Calculations on NbRuRhAl [I-4m2] (on the lattice of NbRuNiAl) with SevenNet-l3i5 (machine-learned potential) yield a lowest optical-branch frequency at the BZ center (negative for an imaginary mode) of 128.3 cm^-1. As measured, MgS (Fm-3m) has a volume of 17.61 Å³/atom (diffraction). Calculations on B1 magnesium monosulfide with PET-OMat-S (machine-learned potential) yield an average volume per atom of 17.8 A^3/atom. With vdW-DF-C09, we obtain for Cd4S2SeTe [Amm2] a formation energy per atom of -0.54 eV per atom. With HSE06, we obtain for Lu6CoRhNi4 [I4/mmm] a density of states N(E) averaged over approximately EF ± 0.4 eV of 0.417 states/eV per atom, a spin polarisation in the vicinity of the Fermi level of 16.42 % and a largest on-site spin moment of 1.669 μB. Calculations on Ca2Mn2Rh2As3P [C2] with r²SCAN+rVV10 yield a density of states N(E) averaged over approximately EF ± 0.4 eV of 0.501 states/eV per atom and an enthalpy of mixing ΔH_mix from the I-4m2 end members CaMnRhP2 and CaMnRhAs2 of 0.104 meV atom⁻¹. Calculations on Ti2MoZr6N3 (titanium molybdenum zirconium nitride) [C2/m] (-2% uniaxial strain parallel to [010]) with PBEsol yield a density of states N(E) averaged over approximately EF ± 0.4 eV of 0.729 states/eV per atom, an E_strain of 2.742 meV atom⁻¹ and an axial stress under uniaxial loading (tensile positive) of -2.540 GPa. With PET-OMat-S (machine-learned potential), we obtain for Sc2Te (scandium telluride) [I4/mmm] (-3% biaxial strain parallel to (001)) an E_strain of 16.09 meV atom⁻¹ and an average in-plane stress (tensile positive) of -4.092 GPa. Calculations on YSF (yttrium sulfofluoride) [P63mc] with PBEsol+D3(BJ) (remark: without LO-TO splitting) yield a maximum zone-center phonon frequency (no LO-TO splitting) of 342 cm^-1. Calculations on Au2SnSTe2 [P3m1] with r2SCAN yield a calculated Eg of 0.00 eV. With PBEsol, we obtain for intermetallic V4Mo [R-3m] (pressure: 16 GPa) a density of states N(E) averaged over approximately EF ± 0.2 eV of 1.224 states/eV per atom. In the lab, unstrained AlN (P63mc) shows a static permittivity of 8.8 (at 10 GHz). Calculations on AlN (aluminium nitride) [Fm-3m] (biaxially strained by -3.6% in the (001) plane, cell otherwise fixed) with r²SCAN+D3(BJ)-ATM yield a static k value of 14.6. With PBEsol, we obtain for intermetallic Pt6InAl [P4/mmm] a lowest optical-branch frequency at the BZ center (negative for an imaginary mode) of 73.52 cm^-1. Calculations on LaScCu2O2Te2 [P4mm] with HSE06 yield a CBM effective mass of 0.72 m_e. With HSE06, we obtain for Sr4N2HI [R-3m] (at the lattice parameters of Ba4N2HI) (remark: without LO-TO splitting) a maximum zone-center phonon frequency (no LO-TO splitting) of 541 cm^-1. With PBEsol, we obtain for Cd3SeTe2 [I-4m2] a highest zone-center phonon frequency of the computed cell of 169.1 cm^-1. Calculations on Ba2SrNAs [P4/mmm] with PET-MAD-S 1.6+D3(BJ) (machine-learned potential) yield a bulk modulus B of 47 GPa.